First-principles data

With PBEsol+D3(BJ), we obtain for Au₃Cu₃Ga₂ (space group Fmmm) a computed energy gap of 0.00 eV. Calculations on chalcopyrite BeN₂Si (space group I4̄2d) with HISS yield a computed energy gap of 5.66 eV. Calculations on GeS₃Se₃Zr₂ (space group P3m1) ((101̄0) biaxial strain, ε = +0.75%) with vdW-DF-cx yield a computed energy gap of 0.00 eV. When HfSe2 (P-3m1) is measured, the band gap is 1.13 eV. With HSE06+D3(BJ), we obtain for 1T-HfSe2 (space group P-3m1) a computed energy gap of 1.18 eV. In the lab, unstrained FeSi (B20, P213) shows a band gap of 0.06 eV (approximate value). With HISS, we obtain for FeSi (space group P6/mmm) (lattice fixed to that of FeGe) a computed energy gap of 0.00 eV. With r2SCAN+D3(BJ), we obtain for GeSe₃Zn (space group R3̄) a computed energy gap of 0.24 eV. Measurements on unstrained ScS (Fm-3m) find a band gap of 0 eV (a metal, no gap). With SOGGA, we obtain for rock-salt ScS (space group Fm-3m) (-0.75% uniaxial strain along [001]) a computed energy gap of 0.00 eV. With r2SCAN, we obtain for Li2Sr2PAs (space group P-6m2) a computed energy gap of 1.67 eV. Calculations on Mg₆S₅Te (space group Cm) with LDA yield a computed energy gap of 2.11 eV. As measured, O5Ta2 (phase not stated) at ambient pressure has a band gap of 3.9 eV. With HISS, we obtain for B-O₅Ta₂ (under 6 GPa pressure) a computed energy gap of 5.66 eV. With SCAN, we obtain for Al₃Pt₂Rh (space group P4/mmm) a computed energy gap of 0.00 eV. Calculations on Al₄As₂NP (space group P4̄2m) ((001) biaxial strain, ε = -1%) with MS2 (remark: doubtful: the gap is so narrow that the bands may be crossed or inverted) yield a computed energy gap of 0.13 eV. Calculations on ScInTe2 (space group R-3m) with WC yield a computed energy gap of 0.00 eV. Calculations on AsCdGeP (space group R3m) with HSE06 yield a computed energy gap of 0.00 eV. Calculations on Ga2AlP2As (space group Imm2) with evGW0@r2SCAN yield a computed energy gap of 2.21 eV. Calculations on K₂LiNaSSe (space group Pmm2) ((100) biaxial strain, ε = -0.5%) with HSE12s yield a computed energy gap of 3.51 eV.